Task: estimate the RPBE result for cesium hexafluorobismuthate (CsBiF6) in R-3.
Answer: cell volume per atom 23 Å³/atom
Measurements on it find a volume of 18.78 Å³/atom (diffraction).

Task: estimate the optB86b-vdW result for Ge5S2Se3 in Immm (remark: doubtful: it includes the strain energy of another functional's geometry).
Answer: heat of formation -0.3 eV per atom

Q: What does PBEsol give for O3-type NaCrS2 in R-3m (-3% biaxial strain in the (0001) plane)?
A: The a-axis lattice constant is 3.431 Å, the lattice parameter c is 19.69 Å, the mass density is 3.452 g/cc, the average nearest-neighbor distance is 2.479 Å, the shortest Cr–X distance (X in the first shell) is 2.372 Å and the distance from chromium to the furthest atom in its first coordination sphere is 2.372 Å.
Experiment gives unstrained NaCrS2 (caswellsilverite, R-3m) a = 3.55, c = 19.5 Å and a density of 3.3 g/cm³ (calculated from cell, X-ray).

Q: What does PBEsol give for ordered Ge0.5Si0.5O2 in I-4m2 (remark: doubtful)?
A: The directionally averaged hole effective mass (harmonic mean) is 2.497 m_0.

Q: What does PBE0@PBE give for HfZr3O8 in P-4m2?
A: The theoretical minimum direct band gap is 6.860 eV.

Task: estimate the r2SCAN result for Al3P2As in P3m1.
Answer: S-wave velocity of the polycrystalline material 4.176 km s⁻¹ and Debye temperature from elastic wave velocities 498.4 K

Q: What does GLLB-SC give for ordered Sn0.5Ge0.5O2 in P-421m?
A: The electron band mass is 0.23 m_0.

Task: estimate the PBE0 result for Pb5Zr3Ti2O15 in Cm.
Answer: theoretical minimum direct band gap 4.527 eV

Task: estimate the PET-OMat-S (machine-learned potential) result for WAl in P-6m2.
Answer: heat of formation 0.0 eV per atom

Q: What does PET-MAD-S 1.6 (machine-learned potential) give for CdSnSeTe in P4/mmm?
A: The GH is 25.65 GPa, the modulus of elasticity (Hill average) is 65.77 GPa, the C11 is 93.56 GPa, the C12 is 47.14 GPa, the C13 is 21.11 GPa and the C33 is 90.07 GPa.

Task: estimate the PBE result for Hf6BiSb in P-6m2 (remark: doubtful: the average over energy may be far from the value at the Fermi level itself, and can even change the other way).
Answer: near-Fermi-level density of states (DOS, window half-width ≈ 0.2 eV) 1.212 states/eV per atom

Q: What does optB88-vdW give for GeSSe in P3m1?
A: The C44 is 9.07 GPa.